Crystal	Space group	Case	Functional	Remark	Result	lab value
ordered Ga1.5Al0.5O3	R3	+1.5% strain applied along the [0001] axis	HSE06@PBE	-	calculated energy band gap 5.0 eV	Ga1.5Al0.5O3 (alloy, monoclinic beta, C2/m): band gap 5.15 eV (film, XPS energy loss onset)
NaSbF6	Fm-3m	-	PET-OMAD-S (machine-learned potential)	-	volume 19 Å³/atom	volume 17.13 Å³/atom (diffraction)
ordered GaAl0.5In0.5O3	R3	-	PBEsol	-	CBM effective mass 0.25 m_0	-
Zn2TeS	P-4m2	-	PET-OMAD-S (machine-learned potential)	without LO-TO splitting	top zone-centre optical mode 266 cm⁻¹	-